Mg₂PI (R3m) was studied in PBE+D3(BJ), where its polycrystalline shear modulus in the Voigt-Reuss-Hill approximation equals 10.48 GPa, its Young's modulus (Voigt–Reuss–Hill average) equals 28.04 GPa, its elastic stiffness c11 equals 65.35 GPa, its elastic stiffness c12 equals 35.59 GPa and its elastic stiffness c13 equals 10.63 GPa.
CSi₉ (Cm) was studied in PET-OMat-S (machine-learned potential), where its polycrystalline shear modulus in the Voigt-Reuss-Hill approximation equals 65.63 GPa, its Young's modulus (Voigt–Reuss–Hill average) equals 160.8 GPa, its Hill-averaged Poisson ratio equals 0.226, its estimated Vickers hardness (empirical correlation) equals 9.910 GPa, its speed of sound (longitudinal, polycrystalline) equals 8.705 km/s and its S-wave velocity of the polycrystalline material equals 5.183 km/s.
Within PET-OMAD-S (machine-learned potential), InTe (indium monotelluride) (Immm) is found to have a polycrystalline shear modulus in the Voigt-Reuss-Hill approximation of 21.34 GPa, a Young's modulus (Voigt–Reuss–Hill average) of 55.68 GPa, a highest Gamma-point phonon wavenumber of the calculated cell of 167.6 1/cm, a Hill-averaged Poisson ratio of 0.304, a speed of sound (longitudinal, polycrystalline) of 3.305 km/s and a S-wave velocity of the polycrystalline material of 1.752 km/s.
Within LDA, GaAlPSb (P3m1) is found to have a polycrystalline shear modulus in the Voigt-Reuss-Hill approximation of 38.35 GPa, a Young's modulus (Voigt–Reuss–Hill average) of 97.18 GPa, an elastic stiffness c11 of 128.2 GPa, an elastic stiffness c12 of 46.27 GPa and an elastic stiffness c13 of 32.41 GPa.
Within MACE-MPA-0 (machine-learned potential), Sr₂OsGeO₆ (Fm3̄m) is found to have a polycrystalline shear modulus in the Voigt-Reuss-Hill approximation of 77.84 GPa, a Young's modulus (Voigt–Reuss–Hill average) of 200.5 GPa, an elastic stiffness c11 of 256.9 GPa, an elastic stiffness c12 of 108.2 GPa, an elastic stiffness c44 of 80.24 GPa and a Hill-averaged Poisson ratio of 0.288.
Within PET-OMat-S (machine-learned potential), NiRuAl₆ (P6̄m2) is found to have a polycrystalline shear modulus in the Voigt-Reuss-Hill approximation of 45.44 GPa, a Young's modulus (Voigt–Reuss–Hill average) of 121.6 GPa, an elastic stiffness c11 of 200.2 GPa, an elastic stiffness c12 of 142.3 GPa, an elastic stiffness c13 of 49.18 GPa and an elastic stiffness c33 of 246.9 GPa.
CuGa₂Al₃O₈ (P1) was studied in MACE-MPA-0 (machine-learned potential) (remark: doubtful), where its polycrystalline shear modulus in the Voigt-Reuss-Hill approximation equals 60.92 GPa, its Young's modulus (Voigt–Reuss–Hill average) equals 163.3 GPa, its Hill-averaged Poisson ratio equals 0.340, its speed of sound (longitudinal, polycrystalline) equals 7.299 km/s, its S-wave velocity of the polycrystalline material equals 3.591 km/s and its elastic-constant Debye temperature TD equals 551.0 K.
Within SevenNet-0 (machine-learned potential), Pb₃GeSn₂ (Imm2) (remark: doubtful: it relaxed to a cell whose proportions differ from the given one's by over 8%) is found to have a polycrystalline shear modulus in the Voigt-Reuss-Hill approximation of 3.10 GPa, a Young's modulus (Voigt–Reuss–Hill average) of 9.01 GPa, a Hill-averaged Poisson ratio of 0.452, a speed of sound (longitudinal, polycrystalline) of 2.272 km/s, a S-wave velocity of the polycrystalline material of 0.676 km/s and an elastic-constant Debye temperature TD of 68.24 K.
Mn₂PI (R3̄m) was studied in SevenNet-0 (machine-learned potential) (remark: not the ground state; doubtful: it relaxed to a cell whose proportions differ from the given one's by over 8%), where its polycrystalline shear modulus in the Voigt-Reuss-Hill approximation equals 26.57 GPa, its Young's modulus (Voigt–Reuss–Hill average) equals 66.47 GPa, its elastic stiffness c11 equals 102.9 GPa, its elastic stiffness c12 equals 28.05 GPa, its elastic stiffness c13 equals 16.22 GPa and its elastic stiffness c33 equals 79.23 GPa.
ordered ZrS₀.₅Se₁.₅ (P3m1) was studied in GFN1-xTB (tight binding) (remark: doubtful: it relaxed to a cell whose proportions differ from the given one's by over 8%), where its polycrystalline shear modulus in the Voigt-Reuss-Hill approximation equals 16.03 GPa, its Young's modulus (Voigt–Reuss–Hill average) equals 42.64 GPa, its elastic stiffness c11 equals 90.58 GPa, its elastic stiffness c12 equals 28.14 GPa and its elastic stiffness c13 equals 23.90 GPa.
SrEu₃O₄ (Pm3̄m) was studied in PET-OMat-S (machine-learned potential), where its polycrystalline shear modulus in the Voigt-Reuss-Hill approximation equals 64.05 GPa, its Young's modulus (Voigt–Reuss–Hill average) equals 157.3 GPa, its elastic stiffness c11 equals 190.2 GPa, its elastic stiffness c12 equals 49.70 GPa, its elastic stiffness c44 equals 60.23 GPa and its Hill-averaged Poisson ratio equals 0.228.
ZnCdGaIn₃O₈ (R3m) was studied in MACE-MPA-0 (machine-learned potential), where its polycrystalline shear modulus in the Voigt-Reuss-Hill approximation equals 49.21 GPa, its Young's modulus (Voigt–Reuss–Hill average) equals 131.4 GPa, its elastic stiffness c11 equals 210.2 GPa, its elastic stiffness c12 equals 102.7 GPa, its elastic stiffness c13 equals 88.49 GPa and its elastic stiffness c33 equals 213.1 GPa.
Within SevenNet-l3i5 (machine-learned potential), Pt2BC2 (I4/mmm) is found to have a polycrystalline shear modulus in the Voigt-Reuss-Hill approximation of 33.74 GPa, a Young's modulus (Voigt–Reuss–Hill average) of 97.00 GPa, an elastic stiffness c11 of 242.9 GPa, an elastic stiffness c12 of 219.1 GPa, an elastic stiffness c13 of 169.4 GPa and an elastic stiffness c33 of 1005 GPa.
cubic germanium telluride (Fm3̄m) was studied in LDA, where its polycrystalline shear modulus in the Voigt-Reuss-Hill approximation equals 48.81 GPa, its Young's modulus (Voigt–Reuss–Hill average) equals 114.3 GPa, its elastic stiffness c11 equals 176.8 GPa, its elastic stiffness c12 equals -1.42 GPa and its elastic stiffness c44 equals 31.86 GPa. In experiments on GeTe (R3m), the shear modulus is 23.4 GPa (ultrasonic pulse-echo time of flight). In experiments on GeTe (rhombohedral, R3m), the Young's modulus is 58.5 GPa (ceramic, 300 K, derived from ultrasonic sound velocities).
Within PET-MAD-S 1.6 (machine-learned potential), L12 PdCu₃ (in the unit cell of AuCu₃) is found to have a polycrystalline shear modulus in the Voigt-Reuss-Hill approximation of 44.26 GPa, a Young's modulus (Voigt–Reuss–Hill average) of 115.4 GPa, an elastic stiffness c11 of 132.9 GPa, an elastic stiffness c12 of 80.36 GPa, an elastic stiffness c44 of 62.76 GPa and a Hill-averaged Poisson ratio of 0.303.
ordered Sc₀.₇₅Al₀.₂₅N (R3̄m) was studied in PBE, where its polycrystalline shear modulus in the Voigt-Reuss-Hill approximation equals 144.4 GPa, its Young's modulus (Voigt–Reuss–Hill average) equals 351.8 GPa, its elastic stiffness c11 equals 415.6 GPa, its elastic stiffness c12 equals 117.5 GPa and its elastic stiffness c13 equals 87.96 GPa.
h-scandium nitride (wurtzite input cell) was studied in PBE, where its polycrystalline shear modulus in the Voigt-Reuss-Hill approximation equals 69.80 GPa, its Young's modulus (Voigt–Reuss–Hill average) equals 182.9 GPa, its energy difference ΔE vs. the rock salt (B1) structure equals 101.5 meV atom⁻¹, its Hill-averaged Poisson ratio equals 0.310 and its speed of sound (longitudinal, polycrystalline) equals 8.395 km/s.
Within PBEsol, Sc₂GaN₃ (Immm) (in the unit cell of Sc₂InN₃) is found to have a polycrystalline shear modulus in the Voigt-Reuss-Hill approximation of 80.11 GPa and a Young's modulus (Voigt–Reuss–Hill average) of 202.1 GPa.
Within PET-OMat-S (machine-learned potential), HfWCN (P3m1) is found to have a polycrystalline shear modulus in the Voigt-Reuss-Hill approximation of 193.6 GPa, a Young's modulus (Voigt–Reuss–Hill average) of 477.8 GPa, an elastic stiffness c11 of 577.9 GPa, an elastic stiffness c12 of 154.8 GPa, an elastic stiffness c13 of 131.9 GPa and an elastic stiffness c33 of 708.3 GPa.
simple cubic bismuth (Pm3̄m) was studied in PET-OMAD-S (machine-learned potential), where its polycrystalline shear modulus in the Voigt-Reuss-Hill approximation equals 20.62 GPa, its Young's modulus (Voigt–Reuss–Hill average) equals 53.88 GPa, its elastic stiffness c11 equals 124.5 GPa, its elastic stiffness c12 equals 7.36 GPa, its elastic stiffness c44 equals 8.40 GPa and its Hill-averaged Poisson ratio equals 0.306. When Bi (R-3m) is measured, the shear modulus is 12.2 GPa (polycrystal, 298 K), the Young's modulus is 31.38 GPa and the Poisson's ratio is 0.33 (293 K, isotropic solid).
SiO₂ (silica) (R32) was studied in PBE, where its polycrystalline shear modulus in the Voigt-Reuss-Hill approximation equals 27.29 GPa, its Young's modulus (Voigt–Reuss–Hill average) equals 71.83 GPa, its elastic stiffness c11 equals 77.46 GPa, its elastic stiffness c12 equals 30.20 GPa and its elastic stiffness c13 equals 61.56 GPa. When SiO2 (amorphous) is measured, the shear modulus is 30 GPa (quartz fiber) and the Young's modulus is 70 GPa (293 K).
Within LDA, lonsdaleite silicon is found to have a polycrystalline shear modulus in the Voigt-Reuss-Hill approximation of 64.77 GPa, a Young's modulus (Voigt–Reuss–Hill average) of 158.9 GPa, an elastic stiffness c11 of 194.4 GPa, an elastic stiffness c12 of 54.50 GPa and an elastic stiffness c13 of 37.67 GPa. Experiment gives Si (Fd-3m) a shear modulus of 67 GPa (polycrystal, 298 K) and a Young's modulus of 169 GPa (along cantilever length).
ordered Sn₀.₅Si₀.₅O₂ (P3̄m1) was studied in rigid-ion Morse (force field), where its polycrystalline shear modulus in the Voigt-Reuss-Hill approximation equals 26.78 GPa, its Young's modulus (Voigt–Reuss–Hill average) equals 73.23 GPa, its elastic stiffness c11 equals 120.9 GPa, its elastic stiffness c12 equals 64.17 GPa, its elastic stiffness c13 equals 70.32 GPa and its elastic stiffness c33 equals 201.4 GPa.
Within rVV10, rock-salt SnS (Fm-3m) is found to have a polycrystalline shear modulus in the Voigt-Reuss-Hill approximation of 30.99 GPa, a Young's modulus (Voigt–Reuss–Hill average) of 78.37 GPa and a ΔE relative to Pnma of 31.14 meV atom⁻¹. In the lab, SnS (Pnma) shows a shear modulus of 14.5 GPa (ultrasonic pulse echo) and a Young's modulus of 39.6 GPa (ultrasonic pulse echo).